First-principles data

Mg7ReO6(O2)5 (space group P1) | DFT (r2SCAN) | mass density: 4.27 g cm⁻³ | signed distance to the hull of all other phases (positive above): 326 meV/atom | cohesive energy: 4.47 eV atom⁻¹
BaTe3 (space group P-421m) | r2SCAN+rVV10 | heat of formation: -1.08 eV atom⁻¹
Pb2Se5 (space group P1) | r2SCAN+rVV10 | shear modulus: 16 GPa | elastic modulus: 41 GPa
In2SnTe (space group I-42d), (110) facet | HSE06, as a correction to r2SCAN+rVV10 | HSE06 ionization potential of the most stable surface: 4.72 eV | HSE06 electron affinity: 4.18 eV
Li2SnSe3 (space group Cc) | HSE06+D3 | calculated smallest direct gap: 2.32 eV | calculated electronic band gap E_g with SOC included: 2.23 eV | mass density: 4.28 g cm⁻³ | signed distance to the hull of all other phases (positive above): 18 meV/atom; vs experiment: Li2SnSe3 (monoclinic): density 4.078 g/cm³ (single crystal, calculated from X-ray cell)
HfN (hafnium nitride) (space group P63/mmc) | DFT (r2SCAN) | shear modulus: 190 GPa | elastic modulus: 463 GPa; vs experiment: HfN (Fm-3m): shear modulus 141 GPa (isotropic average); HfN (rock salt, Fm-3m): Young's modulus 498 GPa (orientation average from single-crystal elastic constants)
orthorhombic perovskite NdLuO3, (110) facet | DFT (r2SCAN) | surface energy per unit area: 1.54 J m⁻²
HfZrO4 (space group P21/c), (11-1) surface | r2SCAN+rVV10 | surface energy per unit area: 1.49 J m⁻²
Nb3S4 (space group P63/m), (0001) facet | RPBE | H adsorption energy (RPBE): -0.85 eV
Y3GaO6 (space group Cmc21) | DD-RSH-CAM with spin-orbit coupling | calculated band-gap energy: 6.81 eV; vs experiment: band gap 5.49 eV (powder, UV-visible absorption)
GaOF (space group Cmmm) | hybrid DFT (HSE06) | calculated smallest direct gap: 4.59 eV | mass density: 5.47 g cm⁻³ | signed distance to the hull of all other phases (positive above): 63 meV/atom
cubic SrF2 (space group Fm-3m) | r2SCAN0 | calculated smallest direct gap: 10.31 eV | calculated electronic band gap E_g with SOC included: 10.22 eV | mass density: 4.35 g cm⁻³ | signed distance to the hull of all other phases (positive above): -965 meV/atom; vs experiment: density 4.2 g/cm³
Nb2Co3Ga (space group P63/mmc), (0001) facet | DFT (r2SCAN) | r²SCAN adsorption energy of O: -1.081 eV
BaLaCuTe3 (space group Pnma) | r2SCAN+rVV10 | mass density: 6.03 g cm⁻³ | signed distance to the hull of all other phases (positive above): -2 meV/atom | cohesive energy: 4.54 eV atom⁻¹
AgHgS (space group C2/m) | hybrid DFT (HSE06) | calculated band-gap energy: 2.29 eV
CsPt (space group P63/mmc) | DFT (r2SCAN) | calculated band-gap energy: 0.00 eV
La2ScSi2 (space group P4/mbm) | DFT (r2SCAN) | shear modulus: 48 GPa | elastic modulus: 118 GPa
V2SiO4 (space group Pnma), neutral silicon vacancy | DFT (r2SCAN) | M_tot(with vacancy) − M_tot(pristine): 2 μB
LiMg4Sc(PO4)4 (space group P-1) | DFT (r2SCAN) | B_0: 65 GPa
ordered Ba0.875Sr0.125TiO3 (space group I4mm), indium at the titanium position | the study of a defect (r2SCAN, against HSE06's band edges, with one trapped carrier's self-interaction removed) | E_form (mid-gap Fermi level, growth conditions favoring the defect): -0.15 eV
ordered Mg0.5Cd0.5Se0.5S0.5 (space group P3m1) | hybrid DFT (HSE06) | calculated band-gap energy: 2.72 eV
8H-SiC (space group P63mc), Pd on Si's site | the study of a defect (r2SCAN, against HSE06's band edges) | E_form (mid-gap Fermi level, growth conditions favoring the defect): 5.62 eV
CsTeSe3 (space group P21/c) | r2SCAN+rVV10 | mass density: 4.92 g cm⁻³ | signed distance to the hull of all other phases (positive above): -19 meV/atom | cohesive energy: 2.84 eV atom⁻¹
Rh16NbW7O48 (space group Fmmm) | DFT (r2SCAN) | net magnetic moment μ: 0.00 Bohr magnetons per atom
(N3S4)(NO3) (space group P21/c) | r2SCAN+rVV10 | atomic volume: 15.6 Å3/atom; vs experiment: volume 16.30 Å³/atom (diffraction)
CaMn16Cr7O32 (space group P1) | hybrid DFT (HSE06) | heat of formation: -2.13 eV atom⁻¹
diyttrium carbide electride (space group R-3m), (10-14) facet | r2SCAN+D4 | surface energy per unit area: 1.04 J m⁻²
CaTi4N6 (space group C2/m) | DFT (r2SCAN) | heat of formation: -1.52 eV atom⁻¹
Nb2PdTe6 (space group P-31m), ISPIN = 1 | r2SCAN+rVV10 | mass density: 7.11 g cm⁻³ | cohesive energy: 4.01 eV atom⁻¹ | density of states at the Fermi level: 0.777 per eV per atom
Ca3NCl3 (space group I4132), (100) facet | DFT (r2SCAN) | ionization potential: 4.60 eV
double perovskite Ba2YSbO6 | DFT (r2SCAN) | atomic volume: 15.0 Å3/atom
MgFe2O4 (magnesium ferrite) (space group Fd-3m) | hybrid DFT (HSE06) | calculated smallest direct gap: 3.21 eV | mass density: 4.41 g cm⁻³ | signed distance to the hull of all other phases (positive above): 42 meV/atom; vs experiment: density 4.52 g/cm³ (cubic)